Simulation summary

[GW (G0W0@PBE)] caesium lead chloride (space group R3m): calculated electronic band gap = 3.20 eV
[PBE0@PBE] cubic perovskite CsCdF3 (space group Pm-3m), -1% uniaxial strain along [110]: calculated electronic band gap = 6.15 eV
[DFT (PBE)] K₂MnPI (space group Ima2), +3% biaxial strain in the (100) plane, other dimensions held (remark: not the ground state; doubtful: the gap is so narrow that the bands may be inverted): m_h* (harmonic average over directions) = 2.549 m_e
[DFT (PBEsol)] B2 MgPd: density = 6.998 g/cm3, mean nearest-neighbour (NN) spacing = 2.721 angstrom, lattice parameter a = 3.142 angstrom, average Pd-site bond length (8 nearest neighbors) = 2.721 angstrom; vs experimental value: a = 3.12 Å (diffraction)
[DFT (PBE)] tungsten molybdenum telluride (WMoTe₄) (space group P6̄m2) (remark: doubtful): m_h* (harmonic average over directions) = 0.530 m_e
[DFT (PBEsol)] gadolinium ferrite (space group Pm3̄m), at 20 GPa: N(E) within ~0.2 eV of E_F = 0.549 states/eV per atom, spin polarisation of the electronic states near the Fermi level = -70.28 %, largest single-site spin moment (m_max) = 6.724 Bohr magnetons
[DFT (PBEsol)] GeSn₃Si₂N₈ (space group C2), -0.75% biaxial strain in the (001) plane: average electron effective mass = 0.22 m_e
[CHGNet 0.3.0 (machine-learned potential)] EuTiO3 (space group Pm-3m): volume = 12.2 Å³/atom; vs experimental value: volume 11.91 Å³/atom (diffraction)
[MACE-MPA-0 (machine-learned potential)] TiMoCo4 (space group R-3m): volume = 12.4 Å³/atom
[MACE-MPA-0 (machine-learned potential)] chromium manganese zinc carbide (Cr₃Mn₃Zn₂C₂) (space group P4mm): lowest zone-center optical phonon frequency (negative if imaginary) = 95.23 cm^-1
[DFT (PBE)] Mn-Ru-Pd compound Mn₆RuPd (space group P6̄m2): N(E) within ~0.2 eV of E_F = 1.092 states/eV per atom
[hybrid DFT (HSE06)] Pb2SrP2O8 (space group R-3m), on the lattice of Ba2SrP2O8: calculated minimum direct energy gap = 5.372 eV
[WC] titanium(IV) oxide (space group Pnma) (remark: doubtful: it includes the strain energy of another functional's geometry): E_f = -3.05 eV atom⁻¹; vs experimental value: TiO2 (phase not stated): formation enthalpy -944.7 kJ/mol, or -3.264 eV/atom (298 K)
[DFT (PBEsol)] CdHgSeTe (space group P3m1), -0.5% uniaxial strain along [0001] (remark: without LO-TO splitting): highest Γ-point phonon frequency = 162 cm^-1
[DFT (PBE)] HfTa3NbC5 (space group Imm2), -1.5% biaxial strain in the (001) plane: calculated electronic band gap = 0.00 eV
[DFT (PBEsol)] hafnium tungsten oxide (HfW₂O₆) (space group C2): average W-site bond length (4 nearest neighbors) = 1.948 angstrom